Calculations on Y10BC in P2/m, No. 10 (SL with (m, n) = (1, 1)) with MACE-MPA-0 (machine-learned potential) yield a volume per atom of 28 Å³ per atom.
With r²SCAN, we obtain for B2 MoW in Pm-3m (1 + 1 superlattice) a volume per atom of 16 Å³ per atom.
Calculations on ordered Ba0.5Ca0.5S0.5Te0.5 in P21/m, No. 11 with r²SCAN yield a volume per atom of 33 Å³ per atom.
With r²SCAN, we obtain for NbIr3 in P63/mmc, No. 194 a volume per atom of 15 Å³ per atom. In experiments on NbIr3 (Pm-3m), the volume is 14.75 Å³/atom (diffraction).
With PET-OMat-S (machine-learned potential), we obtain for Mg2C in Fm-3m, No. 225 a volume per atom of 14 Å³ per atom.
With SevenNet-0 (machine-learned potential), we obtain for HfFeAg4 in F-43m, No. 216 a volume per atom of 18 Å³ per atom.
Calculations on Hf2Cu3 in P4/nmm, No. 129 with SevenNet-0 (machine-learned potential) yield a volume per atom of 16 Å³ per atom.
With r²SCAN, we obtain for ordered CuAl0.5Ga0.5O2 in P-3m1, No. 164 (SL with (m, n) = (1, 1)) a volume per atom of 10 Å³ per atom.
Calculations on Fe3Ni3C2 in P321, No. 150 (SL with (m, n) = (1, 1)) with PBEsol yield a volume per atom of 10 Å³ per atom.
Calculations on WV2Re2Al in Imm2 (1 + 1 superlattice) with HSE06 yield a volume per atom of 15 Å³ per atom.
With HSEsol, we obtain for CrP in P63/mmc a volume per atom of 12 Å³ per atom. Experiment gives CrP (Pnma) a volume of 12.47 Å³/atom (diffraction).
With HSE06, we obtain for Mg2C3 in C2/m, No. 12 a volume per atom of 11 Å³ per atom.